Within r2SCAN meta-GGA, RbMgSb [P4/nmm] is found to have a static permittivity of 10.8.
Within DFT (PBEsol), ordered Hf₀.₅Zr₀.₅GeO₄ [Cm] (under an applied pressure of 10 GPa) is found to have a static permittivity of 11.6.
wolframite-type MgWO₄ [P2/c] (+1.6% biaxial strain parallel to (001), zero out-of-plane strain) was studied in r2SCAN meta-GGA, where its static permittivity equals 14.0. As measured, unstrained MgWO4 (P2/c) has a static permittivity of 18 (298 K, eps22 component, 5-500 kHz).
Within AM05, NaLiAg₂HfS₄ [P-42m] is found to have a static permittivity of 7.0.
YTiNO2 [I212121] was studied in r2SCAN meta-GGA, where its static permittivity equals 124.6.
Within r2SCAN meta-GGA, SrPtSeO₆ [P312] (constrained to the SrPtWO₆ lattice) is found to have a static permittivity of 10.7.
Li2RaSiS4 [I-42m] was studied in r2SCAN meta-GGA, where its static permittivity equals 8.6.
Ca₂NI [P6₃/mmc] (ε_biax = +1% in the (10-10) plane) was studied in DFT (PBEsol), where its static permittivity equals 15.3.
Within r2SCAN+D3(BJ), Sb6WO12 [R-3] is found to have a static permittivity of 18.0.
B₃Al₄P₃As₄ [R3m] was studied in DFT (PBEsol) (remark: doubtful), where its static permittivity equals 11.7.
Within r2SCAN meta-GGA, TlGaCl2F4 [C2/m] is found to have a static permittivity of 11.0.
Li₃CuCl₄ [R3m] was studied in DFT (PBEsol), where its static permittivity equals 5.1.
LiAgGa₂S₄ [I-42m] was studied in r2SCAN meta-GGA, where its static permittivity equals 8.2.
Within r2SCAN meta-GGA, YSeO3F [P21/m] (+1.5% uniaxial strain along [100], other dimensions held) is found to have a static permittivity of 7.5.
LiCuGa₂Se₄ [I-4] was studied in DFT (PBEsol) (remark: doubtful), where its static permittivity equals 10.9.
Within DFT (PBEsol), NaAlSnTeSe₃ [P1] is found to have a static permittivity of 9.6.
Within r2SCAN meta-GGA, MgMoN2 [P63/mmc] (+2.25% shear strain between [0001] and [11-20]) is found to have a static permittivity of 15.3.
KRbCaZn₂Se₄ [Cm] was studied in r2SCAN meta-GGA, where its static permittivity equals 9.8.
Within r2SCAN+D4, 3R beta-CuCNS [R3m] (+2% uniaxial strain along [11-20]) is found to have a static permittivity of 5.4.
ordered Ga₀.₂₅Al₀.₇₅P₀.₂₅As₀.₇₅ [Cm] (-1.5% biaxial strain parallel to (010), zero out-of-plane strain) was studied in r2SCAN meta-GGA, where its static permittivity equals 10.5.
Within DFT (PBEsol), Ra₂AsI [R-3m] (uniaxially strained by -3% along [11-20], zero transverse strain) (remark: doubtful) is found to have a static permittivity of 13.4.
SrB₂PtO₆ [R-3] (ε_biax = +3% in the (11-20) plane) was studied in r2SCAN meta-GGA, where its static permittivity equals 8.8.
ordered NaMgSb₀.₅P₀.₅ [P4mm] (m/n superlattice, m = 1, n = 1) was studied in DFT (PBEsol) (remark: doubtful), where its static permittivity equals 18.7.
Mg₄Zn₂GeO₈ [I4/mmm] was studied in DFT (PBEsol), where its static permittivity equals 11.7.
Within DFT (PBEsol), PbNb₂O₆ [C2/m] is found to have a static permittivity of 28.6. In experiments on PbNb2O6 (Amm2), the static permittivity is 225 (poled piezoelectric ceramic).
Within r2SCAN meta-GGA, SrCu₂O₂ [I4₁/amd] (+1% strain applied along the [001] axis) is found to have a static permittivity of 13.1.
ordered ZnS₀.₄Se₀.₆ [Imm2] (uniaxially strained by +2.4% along [010], zero transverse strain) was studied in DFT (PBEsol), where its static permittivity equals 10.2.
alpha-Ga2O3 [R-3c] (+1.5% uniaxial strain along [1-100]) was studied in r2SCAN meta-GGA, where its static permittivity equals 14.5. As measured, Ga2O3 (alpha, corundum, R-3c) has a static permittivity of 12.14 (film, in the basal plane, 300 K, infrared ellipsometry with LST relation).
Rb₂CdF₂I₂ [I4/mmm] (ε_biax = -0.5% in the (001) plane) was studied in r2SCAN meta-GGA, where its static permittivity equals 7.2.
NaAlS₂ [I-42d] (constrained to the AgAlS₂ lattice) was studied in DFT (PBEsol), where its static permittivity equals 6.1.
AlNbO4 [P2/c] was studied in r2SCAN+D3(BJ)-ATM, where its static permittivity equals 21.7. Experimentally, AlNbO4 (C2/m) has a static permittivity of 12 (ceramic, at microwave frequency).
ordered Zn₀.₂₅Mg₀.₇₅Se₀.₂₅Te₀.₇₅ [Pmm2] was studied in r2SCAN meta-GGA, where its static permittivity equals 8.2.